## BaAlBO3F2 (P-62c, No. 190), -1.5% biaxial strain in the (0001) plane
PBEsol results
atomic volume: 11.8 Å^3/atom
observed: unstrained BaAlBO3F2 (P63/m): volume = 12.12 Å³/atom (diffraction)

## HfOS (hafnium oxysulfide) (P213, No. 198)
optB88-vdW results
atomic volume: 15.4 Å^3/atom